DFT results

Formula	Space group	Functional	Result	measured
NpU2Rb3S6	C2/m, monoclinic	r2SCAN+rVV10	volume per atom 28.4 Å3/atom	-
PaLiKS3	Cmcm, orthorhombic	r2SCAN shifted to the HSE06 gap	n (E ∥ a, λ = 589 nm) 2.26; real part of the refractive index for E ∥ b at 589 nm 2.05; refractive index at 589 nm for light polarized along c 2.19	-
IrMn3Zr4	P2/m, monoclinic	r²SCAN	formation energy from the elements -0.26 eV per atom	-
cubic FeBaO3	-	r2SCAN+U	μ_0M_s 0.75 T; spin polarization at the Fermi level 63 %	saturation moment per atom 0.7 μB (cubic perovskite, powder, in a saturating field, magnetisation)